Ti-V-W compound TiV5W2 (I4/mmm)
functional: PET-MAD-S 1.6 (machine-learned potential)
V/N: 15 Å³/atom

Mg-Cu-Sn compound MgCu2Sn (Fm-3m)
functional: PET-OMAD-S (machine-learned potential)
V/N: 16 Å³/atom

HP-Bi2O3 (P31c), -0.8% biaxial strain in the (10-10) plane
functional: PBEsol
V/N: 15 Å³/atom
measured: unstrained Bi2O3 (P-421c): volume 16.88 Å³/atom (diffraction)

indium bromide (InBr3) (C2/m)
functional: HSE06+D3
V/N: 33 Å³/atom
measured: volume 30.33 Å³/atom (diffraction)